Q: What does DD-r2SCANH with spin-orbit coupling give for pyrite-type PtP2?
A: The calculated Eg is 1.78 eV.

In the lab, BN (hexagonal layered, P63/mmc) shows a band gap of 6.08 eV (two-photon excitation spectroscopy).
Q: What does DD-RSH-CAM give for orthorhombic BN (Imm2)?
A: The calculated Eg is 5.48 eV.

Q: What does HSE06 give for RbPrTa2O7 (P4/mmm) (remark: 4f levels left out)?
A: The calculated Eg is 3.87 eV.

Q: What does PBE give for TlFeF4 (I41/a)?
A: The calculated Eg is 1.98 eV.

In experiments on CuGaSnSe4 (tetragonal), the band gap is 1.42 eV.
Q: What does HSE06 with spin-orbit coupling give for tetragonal CuGaSnSe4 (copper gallium tin selenide) (I-4)?
A: The calculated Eg is 1.31 eV.

Q: What does r2SCAN0 give for β-ScO(OH)?
A: The calculated Eg is 7.48 eV.

Task: estimate the HSEsol result for In2TiBr6 (Fm-3m).
Answer: calculated Eg 2.05 eV

Q: What does DD-r2SCANH give for tetragonal LiSiBO4 (I-4)?
A: The calculated Eg is 11.03 eV.

Task: estimate the r2SCAN result for tetragonal Ba7Mn16P16 (barium manganese phosphide) (P4/mmm).
Answer: calculated Eg 0.06 eV

Task: estimate the HSE06 result for tetragonal Rb2CrF4 (rubidium chromium fluoride) (P4/mmm).
Answer: calculated Eg 4.29 eV

Task: estimate the HSE06 result for trigonal NaAu3Se2 (sodium gold selenide) (P-3m1).
Answer: calculated Eg 1.34 eV

Task: estimate the r2SCAN result for trigonal Sr-Ca-Ni compound Sr3Ca5Ni (P3m1) (NM calculation).
Answer: calculated Eg 0.00 eV